[LDA] YSc2AlN4 (space group I-4m2): formation enthalpy = -1.9 eV atom⁻¹
[SevenNet-0 (machine-learned potential)] α′-Ag3In (space group Pm-3m): mean atomic volume = 19 Å3/atom; vs measured: volume 17.79 Å³/atom (diffraction)
[LDA] Y2Se3 (space group R-3m), 2D sheet, layer count 3: electron affinity χ = 5.1 eV
[PBE] ordered W0.5Mo0.5S2, neutral S on the Mo site (SMo) in a sheet, 36-site supercell: electron affinity χ = 5.0 eV